Experimentally, P5N5Cl10 (orthorhombic, Pnma) has a density of 1.98 g/cm³. At the r²SCAN+D4 level, P₅N₅Cl₁₀ [P1] shows a density of 1.99 g/cm³ and an energy above competing phases of 53 meV/atom.

At the r2SCAN level, Tm6MnBi2 [P-62m] shows an energy of formation of -0.54 eV per atom.

At the r²SCAN+rVV10 level, SrBaI₃ [Cm] shows a calculated band gap of 0.45 eV.

At the HSE06 level, Pt₂KCsTe₄ [Cm] shows a calculated band gap of 1.18 eV.

At the HSE06+D3 level, Nb₂O₃I₄ [C2] shows a net moment of 0.00 μB per atom.

According to r²SCAN+U, FeKRbCl₅ [Pmmm] has a volume of 29.9 Å³ per atom.

According to r2SCAN, SrGeB₂O₆ [P2₁/c] has a volume of 10.8 Å³ per atom.

At the r²SCAN+rVV10 level, sodium chromate(VI) [Cmcm] shows a calculated least direct gap of 3.10 eV.

At the r²SCAN+U+rVV10 level, Co₃Cs₂Cl₈ [Cmmm] shows a density of 3.95 g/cm³ and an energy above competing phases of 60 meV/atom.

According to DD-r²SCANH with spin-orbit coupling, GaNaBr₂Cl₂ [Cmcm] has an excess of the least direct gap over the band gap by DD-r2SCANH of 0.08 eV.

According to PBE, Sr2FeO3Br [P4/nmm] has a calculated least direct gap of 1.22 eV.

According to r2SCAN, AlNiTh [P6̄2m] has a density of 9.10 g/cm³, an energy above competing phases of -63 meV/atom, a cohesive energy of 5.33 eV/atom and a states at Fermi level of 0.37 per eV per atom.

At the HSE06 level, TaCuCs₂S₄ [Fddd] shows a calculated least direct gap of 3.69 eV, a density of 4.12 g/cm³ and an energy above competing phases of -18 meV/atom.

According to r2SCAN, CsSrBi [P4/nmm] has a calculated band gap of 1.24 eV.

At the r2SCAN level, Be₃CuRu₂ [P3̄m1] shows a net moment of 0.00 μB per atom.

As measured, I (Cmce) has a volume of 42.63 Å³/atom (diffraction). According to PBE, elemental iodine [I4₁/amd] has a volume of 44.4 Å³ per atom.